Computed values

Crystal; Space group; Case; Method; Remark; Result; lab value
Na3AsS4; I-43m, no. 217; -; revTPSS; -; calculated lowest direct bandgap 1.711 eV; -
Hf2Au3In3; Amm2; -; DFT-PBEsol; -; density of states N(E) averaged over approximately E_F ± 0.2 eV 0.495 states/eV per atom; -
InGa2BN4; P3m1; at 12 GPa; DFT-r2SCAN; -; relative change in volume ΔV/V_0 -5.569 %; -
MgHg3O4; P3m1; -; DFT-PBE; without LO-TO splitting; ω_max(Γ) 550 cm-1; -
rock salt SrO; -; -; DFT-PBEsol; -; electron band mass 0.50 m_0; electron mass = 0.77 m_e (polaron, Hall mobility)
TaMo5N6; Cm; -; PET-OMat-S (machine-learned potential); -; "shear modulus (VRH average) 152.9 GPa; polycrystalline Young's modulus (Hill) 400.5 GPa"; -
Ga4AlP2As3; R3m; +1% biaxial strain in the (0001) plane; DFT-HSE06; -; calculated electronic band gap 1.85 eV; -
Nb2TaVN4; R-3m, no. 166; -; DFT-PBEsol; -; formation energy per atom -1.15 eV atom⁻¹; -
NiMn3N; P-4m2, no. 115; -1.2% biaxial strain in the (001) plane; DFT-PBEsol; -; mean atomic volume 10.3 Å3/atom; unstrained NiMn3N (Pm-3m): volume = 11.74 Å³/atom (diffraction)
Co3Ni2Cu; P-3m1; -; DFT-PBE; -; mean atomic volume 11.0 Å3/atom; -
Mo2WN3; P-3m1, no. 164; +0.8% biaxial strain in the (0001) plane; PET-MAD-S 1.6 (machine-learned potential); -; mean atomic volume 10.1 Å3/atom; -
Ti3HfO8; P2, no. 3; +3% biaxial strain in the (001) plane, other dimensions held; PET-OMAD-S+D3(BJ) (machine-learned potential); -; "E_strain 25.74 meV per atom; average in-plane stress (tensile positive) 12.30 GPa"; -